{"compound": "ordered W0.5Mo0.5Si2", "space_group": "Cmmm", "system": "Si_Mo[0] center, 48-atom cell", "method": "DFT (PBEsol)", "density of states N(E) averaged over approximately E_F ± 0.4 eV [states/eV per atom]": 0.249}
{"compound": "MgZnO2", "space_group": "P3m1", "system": "(11-20) surface, 9.8 Å film", "method": "revPBE", "ionization potential [eV]": 5.62}
{"compound": "Li2RhGa", "space_group": "F-43m", "system": "Pd_Rh center, 1 in 8", "method": "r2SCAN meta-GGA", "a [Å]": 5.951, "mean dopant–neighbour distance over the 8 closest atoms [Å]": 2.610, "ΔV/V (per-atom volumes) [%]": 0.704}
{"compound": "AlP3O9", "space_group": "Cc", "method": "DFT (PBE)", "ΔE_f [eV per atom]": -2.35}
{"compound": "BeCd2SSe2", "space_group": "Imm2", "system": "(010) surface, 12.3 Å film", "method": "PET-OMat-S (machine-learned potential)", "specific surface energy [J m⁻²]": 0.31}
{"compound": "GeSi2N4", "space_group": "P21/m", "system": "(010) surface plane, 4.4 Å film", "method": "revPBE+D3", "remark": "doubtful: it includes the strain energy of another functional's geometry", "specific surface energy [J m⁻²]": 2.80}
{"compound": "Mg2TiGeO6", "space_group": "R3", "system": "Sb_Mg center (site 1 of 2), 1 in 8", "method": "DFT (PBEsol)", "remark": "doubtful", "total spin moment m_s of the cell [μ_B]": 0.344, "largest single-site spin moment (m_max) [μ_B]": 0.053}
{"compound": "α-FeSO4", "space_group": "Cmcm", "measured": "FeSO4 (Pnma): volume 11.81 Å³/atom (293 K, diffraction)", "method": "MACE-MPA-0 (machine-learned potential)", "cell volume per atom [A^3/atom]": 12.3}
{"compound": "In2SbI", "system": "freestanding sheet", "method": "r2SCAN meta-GGA", "a [Å]": 4.603, "vertical height h between the lowest and highest atoms [Å]": 5.560}
{"compound": "silicon phosphide", "system": "Si_P[0] center (site 1 of 3) in a sheet, 36-atom cell, P-rich", "method": "PBEsol+D3", "remark": "doubtful: it includes the strain energy of another functional's geometry", "E_form [eV]": 2.11}
{"compound": "niobium subcarbide", "space_group": "P-3m1", "system": "(11-20) surface plane, 7.8 Å film", "method": "DFT (PBEsol)", "density of states N(E) averaged over approximately E_F ± 0.2 eV [states/eV per atom]": 0.615}
{"compound": "6H-ZnS", "space_group": "P63mc", "system": "(10-10) surface, 7.8 Å film", "measured": "bulk ZnS (6H, P63mc): band gap 3.84 eV", "method": "PBE0@PBE", "calculated bandgap energy [eV]": 2.75}